First-principles data

Task: estimate the LDA (VWN) result for a two-dimensional structure of zinc oxide (both in-plane lattice constants changed by +3%).
Answer: calculated smallest direct gap 2.959 eV

Task: estimate the DFT (PBEsol) result for ordered TiSi0.625Ge0.375 (Pm, monoclinic) (+1% [010] uniaxial strain).
Answer: density of states within about 0.4 eV of the Fermi level 0.698 states/eV per atom, energy relative to the unstrained cell 0.669 meV/atom and uniaxial stress, positive in tension 1.428 GPa

Task: estimate the PET-MAD-S 1.6 (machine-learned potential) result for GaAl2P3 (Imm2).
Answer: lowest optical phonon at the zone centre (negative if imaginary) 117.4 cm⁻¹

Q: What does MACE-MPA-0 (machine-learned potential) give for NiFe (R-3m, rhombohedral)?
A: The volume is 11 Å³ per atom.
When NiFe (P4/mmm) is measured, the volume is 11.49 Å³/atom (diffraction).

Task: estimate the DFT (PBE) result for Tl3Mg (P63/mmc, hexagonal) (-3% [11-20] uniaxial strain).
Answer: energy relative to the unstrained cell 2.064 meV/atom and uniaxial stress, positive in tension -0.266 GPa

Task: estimate the rigid-ion Morse (force field) result for ordered Mg0.25Zn0.75O (P3m1, trigonal) (biaxially strained by -2% in the (0001) plane).
Answer: energy relative to the unstrained cell 5.537 meV/atom and mean in-plane stress, positive in tension -3.909 GPa

Q: What does PBE+U give for Co2Mn2O7 (Fdd2)?
A: The net moment is 0.2 μB per atom.

Task: estimate the PET-OMat-S (machine-learned potential) result for ordered Ge0.875Si0.125 (Cmm2, orthorhombic).
Answer: volume 23 Å³ per atom

Task: estimate the HSEsol result for a two-dimensional structure of SnBiSbTe4 (remark: doubtful).
Answer: electron affinity 4.4 eV

Task: estimate the MACE-MPA-0 (machine-learned potential) result for TiSiO4 (P2) (+3% biaxial strain in the (010) plane).
Answer: volume 17 Å³ per atom

Task: estimate the DFT (r2SCAN) result for Mg2CdZnSe4 (P4/mmm) (-2.25% biaxial strain in the (110) plane).
Answer: energy relative to the unstrained cell 9.603 meV/atom and mean in-plane stress, positive in tension -3.378 GPa

Task: estimate the DFT (PBEsol) result for Cd2CuO3 (Immm) (+0.5% biaxial strain in the (100) plane).
Answer: longest distance from Cu to its first shell of neighbours 1.943 Å and strain normal to the (100) plane -0.427 %

Q: What does DFT (PBE) give for a two-dimensional structure of titanium disulfide (remark: without LO-TO splitting)?
A: The top optical phonon is 374 cm⁻¹.

Q: What does DFT (r2SCAN) give for CoRu3Ni2Si3 (I-4m2)?
A: The net moment is 0.4 μB per atom.

Task: estimate the DFT (r2SCAN) result for TaNbMo2Co8 (P3m1, trigonal) (+1% [1-100] uniaxial strain) (remark: doubtful).
Answer: volume 13 Å³ per atom

Q: What does MACE-MPA-0 (machine-learned potential) give for Nb6CoCu (Pm-3, cubic)?
A: The shear modulus (Hill average) is 67.85 GPa, the Young's modulus (Hill average) is 180.3 GPa, the elastic constant C11 is 320.2 GPa, the elastic constant C12 is 103.2 GPa, the elastic constant C44 is 49.07 GPa and the Poisson's ratio (Hill average) is 0.329.

Task: estimate the DFT (PBEsol) result for wurtzite aluminum antimonide (P63mc, hexagonal).
Answer: density 4.239 g/cm³, mean distance to the nearest neighbour 2.662 Å, lattice constant a 4.339 Å, lattice constant c 7.147 Å and mean distance from the Sb site to its 4 nearest neighbours 2.665 Å
Experiment gives AlSb (zincblende, F-43m) a density of 4.3 g/cm³ (300 K).

Q: What does PBE+U give for Ba2MnF6 (Cmce, orthorhombic)?
A: The volume is 19 Å³ per atom.

Q: What does DFT (PBEsol) give for Ta3V7C6 (P-62m)?
A: The density of states within about 0.4 eV of the Fermi level is 0.571 states/eV per atom.

Task: estimate the GW (G0W0 from PBE) result for zinc-blende AlP (F-43m).
Answer: calculated smallest direct gap 4.134 eV
Measurements on AlP (F-43m) find a smallest direct gap of 3.6 eV (298 K, at zone centre).

Task: estimate the DFT (PBEsol) result for LaSb5O12 (R-3m, rhombohedral).
Answer: volume 14 Å³ per atom
When it is measured, the volume is 13.96 Å³/atom (293 K, diffraction).

Task: estimate the DFT (PBEsol) result for BaPb2Sn3O9 (P4/mmm, tetragonal) (+1.5% [110] uniaxial strain) (remark: doubtful).
Answer: hole mass (harmonic mean over directions) 1.387 m_e

Task: estimate the PBE+D3(BJ) result for SiGeN2F2 (Cmmm, orthorhombic).
Answer: volume 10 Å³ per atom

Task: estimate the PET-OMat-S (machine-learned potential) result for In4NPAs2 (R3m, rhombohedral).
Answer: energy of formation 0.0 eV per atom

Q: What does HSE06@PBE give for SnCdO2 (P4mm) (on the lattice of SnZnO2)?
A: The calculated band gap is 1.0 eV.

Q: What does MS2 give for HfZr2SiO8 (C2/m)?
A: The hole mass (harmonic mean over directions) is 2.395 m_e.

Task: estimate the DFT (PBEsol) result for rutile magnesium fluoride (P42/mnm, tetragonal) (-3% [100] uniaxial strain) (remark: without LO-TO splitting).
Answer: top optical phonon 513 cm⁻¹
When unstrained MgF2 (P42/mnm) is measured, the highest zone-centre phonon is 515 cm⁻¹ (polarized Raman scattering at room temperature).

Task: estimate the DFT (LDA) result for Zr3CN2 (C2/m, monoclinic) (ordered, space group C2/m, 44% unlike pairs) (remark: doubtful: it includes the strain energy of another functional's geometry).
Answer: energy of formation -1.8 eV per atom

Task: estimate the rev-vdW-DF2 result for Nb4Se3 (R-3m).
Answer: density 7.852 g/cm³, mean distance to the nearest neighbour 2.664 Å, lattice constant a 3.305 Å, lattice constant c 40.82 Å and mean distance from the Nb site to its 6 nearest neighbours 2.720 Å

Q: What does HSEsol give for ordered Ge0.1Si0.9 (I-4, tetragonal) (biaxially strained by -0.8% in the (001) plane)?
A: The calculated band gap is 1.0 eV.

Task: estimate the HSE06@PBE result for Cs4SnS4 (P-43m, cubic) (+1.5% [110] uniaxial strain).
Answer: calculated band gap 3.2 eV

Task: estimate the DFT (PBEsol) result for KBiHf2O6 (Amm2, orthorhombic) (biaxially strained by -1.5% in the (100) plane).
Answer: longest distance from Hf to its first shell of neighbours 2.141 Å and strain normal to the (100) plane 0.918 %